- MgZnO2 (Cmmm), +1% biaxial strain in the (001) plane, other dimensions held: HSE06 hybrid DFT theoretical E$_{g}$^dir 3.737 eV; vs experiment: MgZnO2 (alloy, P63mc): band gap 4.5 eV (film)
- Ta5Rh (P4/mmm): HSE06 hybrid DFT cell volume per atom 17.3 Å³/atom
- SiGe (R-3m), -1.5% biaxial strain in the (0001) plane: DFT-LDA theoretical energy band gap 0.22 eV; vs experiment: Si0.5Ge0.5 (alloy, amorphous): optical gap 1.45 eV (film, hydrogenated a-Si,Ge:H, about 50 at.% Ge, glow discharge, Tauc plot)
- Al$_{3}$PSb$_{2}$ (Pmm2, no. 25), using the Ga$_{3}$PSb$_{2}$ cell parameters: HSE06 hybrid DFT theoretical energy band gap 1.02 eV
- In3Ga4SbAs6 (Cm): HSE06 hybrid DFT theoretical energy band gap 0.33 eV
- γ-InSe (R3m), at 2 GPa: rev-vdW-DF2 theoretical E$_{g}$^dir 0.245 eV; vs experiment: InSe (rhombohedral, R3m) at ambient pressure: smallest direct gap 1.35 eV
- ordered Sc$_{0.5}$In$_{0.5}$N (Pmmn, no. 59), -3% axial strain in the [001] direction: PET-OMAD-S (machine-learned potential) lattice thermal conductivity (κ$_{xx}$ + κ$_{yy}$ + κ$_{zz}$)/3 at room temperature 11.81 W/(m·K), mean phonon thermal conductivity κ$_{ph}$ at room temperature, excluding phonon-isotope scattering 11.82 W/(m·K)
- Pd$_{2}$P$_{4}$S$_{11}$O (P2, no. 3): DFT (PBEsol) direction-averaged hole mass m$_{h}$ (harmonic mean) 0.944 m_0, polycrystalline shear modulus in the Voigt-Reuss-Hill approximation 12.12 GPa, polycrystalline Young's modulus (Hill) 30.81 GPa, maximum phonon frequency at Γ (simulation cell) 695.9 1/cm, ν$_{H}$ 0.271, speed of sound (longitudinal, polycrystalline) 3.514 km/s
- CaLaZnCu (P3m1, no. 156): r2SCAN meta-GGA electron-phonon resistivity at 300 K 79.3 μΩ·cm
- tetragonal SrCuO$_{2}$: r2SCAN meta-GGA cell volume per atom 13.2 Å³/atom
- ZrTaSi (P-62m, no. 189): r²SCAN+D3(BJ)-ATM+SOC D(E) averaged from about 0.2 eV below to about 0.2 eV above E$_{F}$ 0.713 states/eV per atom
- SrLu$_{2}$S$_{2}$H$_{4}$ (I4/mmm, no. 139): r²SCAN+D3(BJ) cell volume per atom 14.3 Å³/atom
- Mg3STe2 (P-3m1), +2% biaxial strain in the (10-10) plane: HSE06 hybrid DFT (remark: without LO-TO splitting) highest phonon wavenumber at q = 0 (without LO–TO splitting) 303 1/cm
- TiAgCl6 (P-1): SevenNet-l3i5 (machine-learned potential) enthalpy of formation -1.10 eV atom⁻¹
- BaAu2SnTe2Se2 (C2): RPA@r²SCAN enthalpy of formation -0.69 eV atom⁻¹
- La$_{2}$Rh$_{3}$Ge (R-3m, no. 166), under biaxial strain of -3% in the (0001) plane: vdW-DF3-opt2 D(E) averaged from about 0.2 eV below to about 0.2 eV above E$_{F}$ 0.584 states/eV per atom, ΔE vs. the undeformed cell 23.57 meV atom⁻¹, average in-plane stress (σ$_{xx}$ + σ$_{yy}$)/2 (tensile > 0) -6.811 GPa
- Hf$_{3}$Au (Pm-3n, no. 223): rMS-RPBEl theoretical energy band gap 0.00 eV
- PbSi$_{3}$Ge$_{4}$ (P3m1, no. 156): r²SCAN+SOC cell volume per atom 23.5 Å³/atom
- MgScSi$_{2}$ (P4/mmm, no. 123): MACE-MPA-0 (machine-learned potential) enthalpy of formation -0.33 eV atom⁻¹
- ZrWMo$_{2}$Si$_{8}$ (P4/mmm, no. 123): HSE06 hybrid DFT second-order elastic constant C$_{33}$ 435.6 GPa, second-order elastic constant C$_{44}$ 200.6 GPa, ν$_{H}$ 0.169, speed of sound (longitudinal, polycrystalline) 7.904 km/s, transverse wave speed c$_{T}$ in a polycrystalline solid 4.990 km/s, Debye characteristic temperature from elastic data 678.4 K
- YNi$_{3}$Al$_{4}$ (Im-3m, no. 229): DFT (PBEsol) (remark: doubtful: the cell and its end members may not have kept one structure) excess enthalpy over a mechanical mixture of Pm-3m YAl and Pm-3m NiAl 541.0 meV atom⁻¹
- ordered Hg$_{0.25}$Cd$_{0.25}$Zn$_{0.5}$Se (Pmm2, no. 25): r2SCAN meta-GGA conduction-band effective mass 0.08 m_0
- B2PAs (P-4m2), +0.75% biaxial strain in the (100) plane: PET-OMat-S (machine-learned potential) (remark: without LO-TO splitting) highest phonon wavenumber at q = 0 (without LO–TO splitting) 737 1/cm
- Ba$_{2}$Cd$_{2}$Au$_{4}$ZnCu (C222, no. 21): HISS cell volume per atom 24.6 Å³/atom
- Ca2MgNAs (P4/mmm), on the lattice of Ca2MgNSb: DFT-LDA (remark: without LO-TO splitting) highest phonon wavenumber at q = 0 (without LO–TO splitting) 471 1/cm
- Ba$_{2}$AlTaO$_{6}$ (Fm-3m, no. 225): r²SCAN+D3(BJ)-ATM cell volume per atom 12.6 Å³/atom
- DyTi$_{2}$Co$_{2}$ (I4/mmm, no. 139), +0.75% axial strain in the [100] direction: SevenNet-0 (machine-learned potential) (remark: doubtful: it relaxed to a cell whose proportions differ from the given one's by over 8%) cell volume per atom 16.8 Å³/atom
- KNaTiF$_{6}$ (P312, no. 149): G0W0+BSE binding energy of the lowest zero-momentum exciton 4.255 eV, E$_{X}$ (lowest bright state) 6.283 eV, n$_{BSE}$(589 nm) 1.429
- V2Pt (Fmmm): DFT (PBEsol) (remark: without LO-TO splitting) highest phonon wavenumber at q = 0 (without LO–TO splitting) 299 1/cm
- ordered In$_{0.25}$Ga$_{0.75}$P$_{0.25}$Sb$_{0.75}$ (P3m1, no. 156), [0001] axis strained by +2%, remaining dimensions unchanged: PET-OMat-S (machine-learned potential) lowest optical phonon frequency at Γ (imaginary shown as negative) 31.14 1/cm
- Sr$_{3}$Ti$_{2}$GeO$_{9}$ (P-3m1, no. 164), using the Sr$_{3}$Ti$_{2}$SnO$_{9}$ cell parameters: HSE06 hybrid DFT theoretical energy band gap 3.70 eV
- Sn$_{2}$Pb$_{9}$Si (P3m1, no. 156): DFT (PBEsol) K$_{0}$ 33 GPa